Computed values

1. ScGe3BiTe6 (R3m), at 4 GPa: v2-sregTM (remark: doubtful: the average over energy may be far from the value at the Fermi level itself, and can even change the other way) DOS within ~0.4 eV of EF 0.282 states/eV per atom
2. NbMo2PtSe8 (No. 10): rev-vdW-DF2 DOS within ~0.4 eV of EF 0.647 states/eV per atom
3. Co2B (dicobalt boride) (No. 140): LDA DOS within ~0.4 eV of EF 1.085 states/eV per atom, spin polarisation of the electronic states near the Fermi level -50.54 %, largest single-site spin moment (m_max) 0.986 μ_B; vs measured: ordered moment = 0.764 μB (for Co, saturation magnetization)
4. CoNiAgSb4 (No. 12), +1% biaxial strain parallel to (010), zero out-of-plane strain: PBEsol DOS within ~0.4 eV of EF 0.552 states/eV per atom, strain-induced change in total energy 2.552 meV atom⁻¹, average in-plane stress (tensile positive) 1.966 GPa
5. NbMoCo (No. 8), under 2.5 GPa pressure: HSE06 DOS within ~0.4 eV of EF 0.621 states/eV per atom
6. Au6In5Bi (R32), +3% uniaxial strain along [1-100]: r2SCAN DOS within ~0.4 eV of EF 0.352 states/eV per atom, strain-induced change in total energy 2.327 meV atom⁻¹, uniaxial stress (+ tensile, − compressive) 1.312 GPa
7. ZrNbPd12Sb2 (No. 139), +1.6% [100] uniaxial strain: r2SCAN DOS within ~0.4 eV of EF 0.459 states/eV per atom, strain-induced change in total energy 1.463 meV atom⁻¹, uniaxial stress (+ tensile, − compressive) 1.913 GPa
8. SnPbHg6Se6Te2 (No. 6): r2SCAN DOS within ~0.4 eV of EF 0.235 states/eV per atom